{"formula": "monoclinic ordered MgSnP1.5Sb0.5", "sg": "C2", "xc": "r²SCAN0+SOC", "calculated band-gap energy [eV]": 2.37}
{"formula": "tetragonal In2AsN", "sg": "P4/mmm", "case": "at 6 gigapascals", "xc": "DFT-HSE06", "calculated band-gap energy [eV]": 0.00}
{"formula": "RbYSnBr6", "sg": "P312", "xc": "TASK", "calculated band-gap energy [eV]": 4.70}
{"formula": "ZnAl2Se4", "sg": "I-42m", "measured": "ZnAl2Se4 (I-4): band gap 3.52 eV (at 13 K, by optical spectroscopy, on a single crystal)", "xc": "GW (G0W0 from PBEsol)", "calculated band-gap energy [eV]": 3.31}
{"formula": "ZrSn2S3Se3", "sg": "P3m1", "xc": "HSE06+D3(BJ)", "calculated band-gap energy [eV]": 1.24}
{"formula": "Re3Si4", "sg": "I4/mmm", "xc": "DFT-HSE06", "calculated band-gap energy [eV]": 0.00}
{"formula": "trigonal ordered Cs0.5Rb1.5KAs", "sg": "P3m1", "case": "at 1 gigapascals", "xc": "WC", "remark": "doubtful: the gap is so narrow that the bands may be crossed or inverted", "calculated band-gap energy [eV]": 0.05}
{"formula": "orthorhombic MoPt3", "sg": "Pmmn", "xc": "DFT-HSE06", "calculated band-gap energy [eV]": 0.00}
{"formula": "antimonselite (antimony(III) selenide)", "measured": "band gap 1.2 eV (300 K)", "xc": "BEEF-vdW", "calculated band-gap energy [eV]": 0.90}
{"formula": "TiSi3O8", "sg": "P-4", "case": "on the lattice of GeSi3O8", "xc": "DFT-HSE06", "calculated band-gap energy [eV]": 6.57}
{"formula": "Ni2In2SnSb", "sg": "P-4m2", "xc": "HISS", "calculated band-gap energy [eV]": 0.00}
{"formula": "tetragonal SrAg2S2", "sg": "I4_1/amd", "xc": "M08-SO", "calculated band-gap energy [eV]": 4.85}
{"formula": "tetragonal Ga3BN2P2", "sg": "P-4m2", "xc": "r²SCAN-L", "calculated band-gap energy [eV]": 0.42}
{"formula": "tetragonal Ti5Ag3", "sg": "P-4m2", "xc": "HISS", "calculated band-gap energy [eV]": 0.00}
{"formula": "tetragonal ordered SnS0.5Se0.5", "sg": "I4_1/amd", "case": "at 2 gigapascals", "xc": "DFT-PBEsol", "calculated band-gap energy [eV]": 0.00}
{"formula": "KPdO6Br", "sg": "P312", "xc": "DFT-HSE06", "calculated band-gap energy [eV]": 3.24}